{"formula": "alpha-molybdenum(VI) oxide", "xc": "LDA", "formation enthalpy [eV/atom]": -2.3, "measured": "formation enthalpy = -180 kcal/mol"}
{"formula": "Pt4Se3S3Te2", "case": "2D form", "xc": "PBE", "remark": "doubtful", "valence band maximum below the vacuum level [eV]": 4.8}
{"formula": "Mn2SSe", "sg": "P-6m2, no. 187", "case": "-2% [1-100] uniaxial strain", "xc": "LAK", "maximum spin magnetic moment on a single atom [μ_B]": 4.110}
{"formula": "In2SeS", "case": "2D form, strained +1.2% along both in-plane axes", "xc": "PBEsol", "remark": "without LO-TO splitting", "ω_max(Γ) [1/cm]": 266}
{"formula": "V2CuAuS4", "sg": "P-6m2, no. 187", "xc": "PET-OMat-S (machine-learned potential)", "elastic constant C44 [GPa]": 22.11}
{"formula": "GeSi3", "sg": "P-4m2, no. 115", "xc": "PBEsol", "minimum optical phonon frequency ω_min at the Γ point (imaginary modes negative) [1/cm]": 116.5}
{"formula": "GaInPAs", "sg": "P3m1, no. 156", "case": "biaxial ε∥ = -1.2%, (0001) plane", "xc": "LDA", "elastic strain energy [meV per atom]": 3.266, "avg. in-plane stress (+ = tension) [GPa]": -1.882}
{"formula": "Ag2AuSn", "sg": "Fm-3m", "case": "on the lattice of Ag2NiSn", "xc": "PW91", "average DOS within approximately ±0.2 eV of the Fermi level [states/eV per atom]": 0.253, "mean magnitude of the group velocity on the Fermi surface [10⁵ m/s]": 11.54}
{"formula": "InBN2", "sg": "P3m1", "xc": "PBE", "calculated minimum direct band gap [eV]": 0.823}
{"formula": "TiAl (titanium aluminide)", "sg": "Pmm2, no. 25", "xc": "EAM (force field)", "remark": "doubtful: it relaxed to a cell whose proportions differ from the given one's by over 8%", "V/N [Å^3/atom]": 17}
{"formula": "WZrN2", "sg": "P-6, no. 174", "xc": "PBE", "average DOS within approximately ±0.4 eV of the Fermi level [states/eV per atom]": 0.166}
{"formula": "Ge3C", "sg": "P-4m2, no. 115", "case": "shear strain of +3.6% between the [100] and [001] directions", "xc": "PBEsol", "average DOS within approximately ±0.2 eV of the Fermi level [states/eV per atom]": 0.122}
{"formula": "Mg3S2Se", "sg": "P-3m1, no. 164", "xc": "PBEsol", "calculated minimum direct band gap [eV]": 2.918}
{"formula": "FeTeSe", "sg": "Pmn21, no. 31", "case": "-0.75% [010] uniaxial strain", "xc": "PBE", "remark": "without LO-TO splitting", "ω_max(Γ) [1/cm]": 278}
{"formula": "Fe4NbSc", "sg": "P-6m2, no. 187", "xc": "PET-OMat-S (machine-learned potential)", "elastic constant C44 [GPa]": 52.54}
{"formula": "HfGeO4 (hafnium germanate)", "sg": "Cmmm, no. 65", "xc": "PW91", "electron effective mass [m₀]": 0.34}
{"formula": "β-silicon nitride", "sg": "P63/m, no. 176", "xc": "r2SCAN", "minimum optical phonon frequency ω_min at the Γ point (imaginary modes negative) [1/cm]": 185.1, "mean clamped-ion dielectric constant": 4.005, "measured": "electronic permittivity = 4"}
{"formula": "Zn2PCl", "sg": "P3m1, no. 156", "xc": "PBE+D3(BJ)", "V/N [Å^3/atom]": 22}
{"formula": "YTaO4 (yttrium tantalate)", "sg": "P-4m2, no. 115", "xc": "r2SCAN", "formation enthalpy [eV/atom]": -3.3, "measured": "YTaO4 (M' monoclinic, P2/c): formation enthalpy = -2067 kJ/mol (powder, 298 K, oxide melt solution calorimetry with literature oxide enthalpies)"}
{"formula": "HgCdSe2", "sg": "R3m, no. 160", "case": "biaxial ε∥ = -3%, (0001) plane", "xc": "Stillinger-Weber (force field)", "V/N [Å^3/atom]": 27}
{"formula": "Ga3AlSbPAs2", "sg": "Pm", "case": "+1.5% biaxial strain in the (001) plane", "xc": "PBE0@PBE", "calculated band gap Eg [eV]": 1.7}
{"formula": "hcp titanium", "case": "(0001) in-plane biaxial strain of +2.4%, no out-of-plane cell relaxation", "xc": "MEAM (force field)", "elastic strain energy [meV per atom]": 14.79, "avg. in-plane stress (+ = tension) [GPa]": 5.289}
{"formula": "AlGaIn2O6", "sg": "Cm, no. 8", "xc": "PBE", "V/N [Å^3/atom]": 12}
{"formula": "AlGa2LuO6", "sg": "R3, no. 146", "xc": "MACE-MPA-0+D3(BJ) (machine-learned potential)", "bulk modulus [GPa]": 194}